Compound; Symmetry; System; Method; Remark; Heat of formation [eV atom⁻¹]; experiment
monoclinic SnPb3HgSe5; Cm; -; MACE-MPA-0 (machine-learned potential); -; -0.44; -
orthorhombic Ga5PAs4; Imm2; -; SevenNet-0 (machine-learned potential); -; -0.36; -
monoclinic SnSi8C; Cm; -; DFT-r2SCAN; -; 0.20; -
NbWMo; I4mm; -; DFT-r2SCAN; -; -0.09; -
hexagonal Ca3WN3; P63/m; -; DFT-r2SCAN; -; -1.03; -
tetragonal SrCa4Mg; P4/mmm; -; DFT-PBEsol; -; -0.02; -
orthorhombic Ta5MoPt10; Immm; -; DFT-HSE06; -; -0.71; -
rhombohedral Pd2Ni2Zn3; R-3m; -; DFT-PBEsol; -; -0.32; -
VCoAs; Pnma; -; MS0; doubtful: it includes the strain energy of another functional's geometry; -0.52; -
monoclinic ScAg3P2O8; C2/m; -; DFT-PBEsol; -; -1.90; -
orthorhombic Zr4N4BrClI2; Fmm2; -; BEEF-vdW; doubtful: it includes the strain energy of another functional's geometry; -1.63; -
monoclinic HfZrSe2Te2; Pm; -; rVV10; -; -1.04; -
tetragonal MgNiSi; P4/nmm; -; PET-OMat-S (machine-learned potential); -; -0.39; -
monoclinic CdBiS2Cl; C2/m; -; DFT (LDA); doubtful: it includes the strain energy of another functional's geometry; -0.72; -
Mo4C3; R3m; -; DFT-PBEsol; -; -0.05; -
tetragonal SrAuP; I-4m2; -; DFT-PBEsol; -; -0.87; -
trigonal Sc3In2Al3N8; P3m1; -; PET-OMat-S+D3(BJ) (machine-learned potential); -; -1.17; -
Ag3Sn; P63/mmc; -; DFT-PBEsol; -; -0.04; Ag3Sn (Pmmn): formation enthalpy = -18.8 kJ/mol (extrapolated from measurements at 327 to 427 K, at 298 K, by electromotive force measurements)
monoclinic MgPbSSe; P2/m; -; DFT-HSE06; -; -0.96; -
La2W2O9; P-1; -; r2SCAN+D3(BJ); -; -3.05; formation enthalpy = -3707 kJ/mol, or -2.955 eV/atom
tetragonal La5PtZn4; P4/mmm; -; r2SCAN+SOC; doubtful: it includes the strain energy of another functional's geometry; -0.49; -
rhombohedral Hf3SSe2Te3; R3; -; HSE06+D3(BJ); doubtful: it includes the strain energy of another functional's geometry; -1.29; -
monoclinic Mo2Sn2Se5S3; Pm; -; PET-OMAD-S (machine-learned potential); doubtful: it includes the strain energy of another functional's geometry; -0.30; -
tetragonal Rb2NiCl5; I4mm; -; DFT-PBEsol; -; -1.33; -
hexagonal La3Ag2NiSn3; P-62m; -; DFT-r2SCAN; -; -0.58; -
monoclinic AlIn4P2Sb3; Cm; -; DFT-PBEsol; -; -0.12; -
orthorhombic CaSrZnBi2; Cmc21; -; DFT-r2SCAN; -; -0.79; -
trigonal KBiS2 (potassium bismuth sulfide); P-3m1; -; DFT-r2SCAN; -; -0.90; -
rhombohedral VSn2Se6; R-3; nanosheet, 1 layer thick; r2SCAN+D3(BJ); "not the ground state; doubtful"; -0.40; -
orthorhombic CdZn4Se4Te; Imm2; -; DFT (LDA); doubtful: it includes the strain energy of another functional's geometry; -0.57; -
tetragonal Pd7SnP2Te2; I4/mmm; -; PET-OMat-S (machine-learned potential); -; -0.46; -
tetragonal Tl2TcFCl5; I4mm; -; DFT-r2SCAN; -; -1.19; -